Computed values

Q: What does SevenNet-0 (machine-learned potential) give for Pd3 Pt3 Y2 (space group No. 47) (biaxially strained by +2% in the (001) plane)?
A: The average volume per atom is 17.9 Å^3/atom.

When unstrained ZnGeN2 (Pna21) is measured, the volume is 11.40 Å³/atom (diffraction).
Q: What does DFT-PBEsol give for orthorhombic ZnGeN2 (space group No. 33) (+1.5% uniaxial strain parallel to [100])?
A: The average volume per atom is 11.5 Å^3/atom.

Task: estimate the DFT-PBEsol result for Ge4 Pt1 V2 (space group No. 166) (remark: doubtful: it relaxed to a cell whose proportions differ from the given one's by over 8%).
Answer: average volume per atom 16.0 Å^3/atom

Task: estimate the DFT-HSE06 result for Cu1 Hf6 Se1 Te1 (space group No. 174).
Answer: average volume per atom 19.9 Å^3/atom

Q: What does MACE-MPA-0 (machine-learned potential) give for K2 Mn2 S1 Se1 Te1 (space group No. 8)?
A: The average volume per atom is 30.0 Å^3/atom.

Task: estimate the CHGNet 0.3.0 (machine-learned potential) result for Ge2 Nb3 Si1 V3 (space group No. 189) (at 20 GPa).
Answer: average volume per atom 14.1 Å^3/atom

When unstrained NbO2 (I41/a) is measured, the volume is 11.69 Å³/atom (diffraction).
Q: What does vdW-DF3-opt1 give for alpha-NbO2 (space group No. 88) (biaxially strained by +1% in the (001) plane)?
A: The average volume per atom is 11.8 Å^3/atom.

Task: estimate the DFT-r2SCAN result for Ga1 In1 O4 Sr1 (space group No. 74).
Answer: average volume per atom 13.9 Å^3/atom

In the lab, AgBiSe2 (R-3m) shows a volume of 24.77 Å³/atom (diffraction).
Task: estimate the MN15 result for AgBiSe2 (space group R3m).
Answer: average volume per atom 29.0 Å^3/atom

Task: estimate the DFT-r2SCAN result for Ca3 Hf4 Sb8 Sr1 (space group No. 166) (at 2 GPa).
Answer: average volume per atom 27.7 Å^3/atom

Experimentally, B2 Ca2 O7 Si1 (P-421m) has a volume of 10.19 Å³/atom (diffraction).
Q: What does DFT-PBEsol give for B2 Ca2 O7 Si1 (space group No. 113)?
A: The average volume per atom is 10.1 Å^3/atom.

Q: What does DFT-PBEsol give for O1 P3 Zr4 (space group No. 65)?
A: The average volume per atom is 16.5 Å^3/atom.

Task: estimate the AM05 result for Ag1 Al4 Co3 (space group No. 123).
Answer: average volume per atom 12.4 Å^3/atom

Task: estimate the DFT-PBEsol result for Ge6 Se5 Te1 (space group No. 12) (+3% uniaxial strain parallel to [100]).
Answer: average volume per atom 22.4 Å^3/atom

Task: estimate the PET-OMat-S (machine-learned potential) result for Co1 Fe1 Sn2 Zr2 (space group No. 90).
Answer: average volume per atom 18.2 Å^3/atom

Task: estimate the PET-OMat-S (machine-learned potential) result for Sc2MnNi (space group P4/mmm).
Answer: average volume per atom 16.5 Å^3/atom

Q: What does MS-B86bl give for Ge2 Hf1 Mo2 Ta1 (space group No. 99)?
A: The average volume per atom is 16.6 Å^3/atom.

Task: estimate the SevenNet-0 (machine-learned potential) result for Cu2 Ga3 Ni1 Sc2 Zr1 (space group No. 46).
Answer: average volume per atom 16.3 Å^3/atom

In experiments on InS (Pnnm) at ambient pressure, the volume is 23.29 Å³/atom (diffraction).
Q: What does DFT-PBEsol give for InS (space group Fm-3m) (at 1.5 GPa)?
A: The average volume per atom is 21.2 Å^3/atom.

Q: What does DFT-r2SCAN give for Cu1 Ga1 Hg2 Te4 (space group No. 82)?
A: The average volume per atom is 31.1 Å^3/atom.

Task: estimate the DFT-r2SCAN result for Ag1 Bi1 Se4 Si1 (space group No. 5) (I-4 atomic arrangement).
Answer: average volume per atom 27.9 Å^3/atom

In experiments on Cu2 Hf1 Te3 (C2/m), the volume is 24.42 Å³/atom (diffraction).
Q: What does PET-OMat-S (machine-learned potential) give for Cu2 Hf1 Te3 (space group No. 44)?
A: The average volume per atom is 29.0 Å^3/atom.

As measured, C20H14N2S6 (P21/c) at ambient pressure has a volume of 12.11 Å³/atom (271 K, diffraction).
Q: What does r²SCAN+D3(BJ)-ATM give for C20H14N2S6 (space group No. 14) (at 4.5 GPa) (remark: doubtful: the cell isn't fully relaxed)?
A: The average volume per atom is 9.8 Å^3/atom.

Q: What does DFT (LDA) give for C12H14Cl2P2O8 (space group No. 2)?
A: The average volume per atom is 10.0 Å^3/atom.

Experimentally, unstrained Sb2 Te3 (R-3m) has a volume of 31.97 Å³/atom (302 K, diffraction).
Q: What does DFT-HSE06 give for Sb2 Te3 (space group No. 167) (-2% uniaxial strain parallel to [1-100])?
A: The average volume per atom is 40.1 Å^3/atom.

Task: estimate the DFT-HSE06 result for Ag3 Pt2 (space group No. 139).
Answer: average volume per atom 16.4 Å^3/atom

Q: What does DFT-PBEsol give for Au3 Co3 Sn2 (space group No. 115) (remark: doubtful)?
A: The average volume per atom is 15.1 Å^3/atom.

In experiments on NbC (Fm-3m), the volume is 11.16 Å³/atom (diffraction).
Q: What does HISS give for B1 NbC?
A: The average volume per atom is 10.9 Å^3/atom.

Task: estimate the PET-MAD-S 1.6 (machine-learned potential) result for C2 Ge1 Si2 Sn1 (space group No. 119).
Answer: average volume per atom 15.3 Å^3/atom

Task: estimate the PET-OMat-S (machine-learned potential) result for VCo (space group Pm-3m) (+3% uniaxial strain along [111]).
Answer: average volume per atom 12.3 Å^3/atom

Q: What does rVV10 give for 1T-SiTe2 (-2.4% uniaxial strain parallel to [1-100])?
A: The average volume per atom is 28.6 Å^3/atom.

Q: What does DFT-r2SCAN give for Ga2 In1 Ru8 Ti2 Zn3 (space group No. 139)?
A: The average volume per atom is 14.1 Å^3/atom.